| formula | space group | case | functional | remark | mean atomic volume [Å³/atom] | measured |
|---|---|---|---|---|---|---|
| wurtzite zinc monoselenide | - | -0.75% [1-100] uniaxial strain | GGA-PBEsol | - | 22.3 | unstrained ZnSe (P63mc): volume = 22.39 Å³/atom (diffraction) |
| Sr2Mn2CP2 | C2/m | - | GGA-PBEsol | - | 17.2 | - |
| RbMoTeO6 | P-31c | - | GGA-PBEsol | - | 16.9 | - |
| In2BiS4 | Imma | +4.5% [010] uniaxial strain | PET-MAD-S 1.6 (machine-learned potential) | doubtful: it relaxed to a cell whose proportions differ from the given one's by over 8% | 25.6 | - |
| Zr3Pt3Al2Ga | Amm2 | - | GGA-PBEsol | - | 17.4 | - |
| ordered PdSe0.875S0.125 | P1 | - | MACE-MPA-0 (machine-learned potential) | - | 20.5 | - |
| MgLa2NbO6 | R-3 | - | GGA-PBEsol | - | 12.5 | - |
| Hg2Be3S4Se | I-4m2 | - | PET-MAD-S 1.6 (machine-learned potential) | - | 19.0 | - |
| LiAgGeN2 | P-4m2 | - | GGA-PBEsol | - | 11.9 | - |
| K7Au5Sb4O16 | P2 | - | r²SCAN | - | 15.8 | - |
| Hg5ZnS4TeSe | Pm | pressure: 1 GPa | PET-MAD-S 1.6 (machine-learned potential) | - | 26.4 | - |
| V2AgO6 | P-1 | pressure: 8 GPa | PET-OMat-S (machine-learned potential) | - | 11.3 | - |